Simulation summary

Within MACE-MPA-0 (machine-learned potential), MgCdZn2O4 (space group I-4m2, No. 119) is found to have an E_form of -1.65 eV per atom.

Within sX-LDA, Cu4In4Se7S (space group Imm2, No. 44) (-3.6% strain applied along the [010] axis) is found to have a calculated energy band gap of 0.69 eV.

Within DFT-r2SCAN, BaAgNiAl5 (space group C2/m, No. 12) (+0.75% strain applied along the [010] axis) is found to have an average volume per atom of 19.5 Å³ per atom.

Hf3Mn2Ag (space group P4/mmm, No. 123) (pressurized to 10 GPa) was studied in r2SCAN+rVV10, where its calculated energy band gap equals 0.00 eV.

In experiments on ScSb (Fm-3m), the volume is 24.87 Å³/atom (diffraction). Within r2SCAN+D3(BJ)-ATM+SOC, ScSb (space group P6_3/mmc, No. 194) (initial structure: wurtzite) is found to have an average volume per atom of 30.9 Å³ per atom.

Experiment gives Ba2PrRuO6 (P21/c) an ordered moment of 2.2 μB (for Pr, give or take 0.1, at 7 K, by neutron diffraction). Ba2PrRuO6 (space group P4/mmm, No. 123) was studied in DFT-HSE06, where its maximum local spin moment equals 1.499 Bohr magnetons.

VCrB4 (space group Pmma) was studied in AM05, where its average DOS within approximately ±0.4 eV of the Fermi level equals 0.556 states/eV per atom, its degree of spin polarisation around E_F equals 27.02 % and its maximum local spin moment equals 1.201 Bohr magnetons.

Within r2SCAN-L, UCo2Si2 (space group Fmmm) is found to have an average DOS within approximately ±0.4 eV of the Fermi level of 0.815 states/eV per atom, a degree of spin polarisation around E_F of 23.24 % and a maximum local spin moment of 2.009 Bohr magnetons.

In the lab, unstrained BaCu2O2 (I41/amd) shows a = 5.722, c = 10.064 Å (diffraction). BaCu2O2 (space group I4_1/amd, No. 141) (+1% isotropic strain within the (001) plane) was studied in DFT-r2SCAN (remark: doubtful), where its unit-cell parameter c equals 9.976 angstrom and its minimum first-shell distance around Ba equals 2.614 angstrom.

Within MACE-MPA-0 (machine-learned potential), Cu2CaGeTe4 (space group Aem2, No. 39) is found to have a bulk modulus of 29 GPa.

Within DFT-HSE06, Zr2Ni12Si7 (space group P-3, No. 147) is found to have an average DOS within approximately ±0.4 eV of the Fermi level of 0.347 states/eV per atom.

Within DFT-PBEsol, HfTa3Zn8 (space group P3m1) is found to have an average DOS within approximately ±0.4 eV of the Fermi level of 0.751 states/eV per atom.

Within DFT-r2SCAN, CaFeN3 (space group Cmcm, No. 63) is found to have an average volume per atom of 12.3 Å³ per atom.

Within DFT-r2SCAN, MnAg3 (space group I4/mmm, No. 139) (remark: not the ground state; without LO-TO splitting) is found to have a maximum zone-center phonon frequency (no LO-TO splitting) of 178 1/cm.

SiSb4Te7 (space group P-3m1, No. 164) was studied in DFT (LDA) (remark: doubtful: the gap is so narrow that the bands may be inverted), where its effective mass of electrons equals 0.11 m0.

Within TPSSh, Fr2KAlCl6 (space group Fm-3m, No. 225) is found to have a calculated energy band gap of 5.75 eV.

GeSn4S2Te3 (space group I4/mmm) was studied in r2SCANh, where its calculated energy band gap equals 0.00 eV.

Ba2CdN2 (space group I4/mmm, No. 139) (+1% strain applied along the [110] axis) was studied in MACE-MPA-0 (machine-learned potential), where its average volume per atom equals 24.7 Å³ per atom.

Ni3CuAl6 (space group P3m1) (+2.25% shear strain between [1-100] and [0001]) was studied in DFT-HSE06, where its average DOS within approximately ±0.2 eV of the Fermi level equals 0.180 states/eV per atom.

Within DFT-r2SCAN, NbCu2 (space group P6/mmm) is found to have a Debye temperature (elastic) of 437.1 K.

Ta3TiC2Ge2 (space group P3m1, No. 156) was studied in DFT-HSE06, where its calculated energy band gap equals 0.00 eV.

When Fe2O3 (R-3c) is measured, the band gap is 2.2 eV (hematite, direct). α-Fe2O3 (space group R-3c, No. 167) was studied in DFT-r2SCAN, where its calculated energy band gap equals 0.29 eV.

RuIrCo (space group P3m1, No. 156) (pressurized to 12 GPa) was studied in DFT-PBEsol, where its relative volume variation equals -3.521 %.

CdMgSeTe (space group R3m, No. 160) was studied in DFT-r2SCAN, where its reciprocal of the direction-averaged inverse hole effective mass equals 0.316 m0.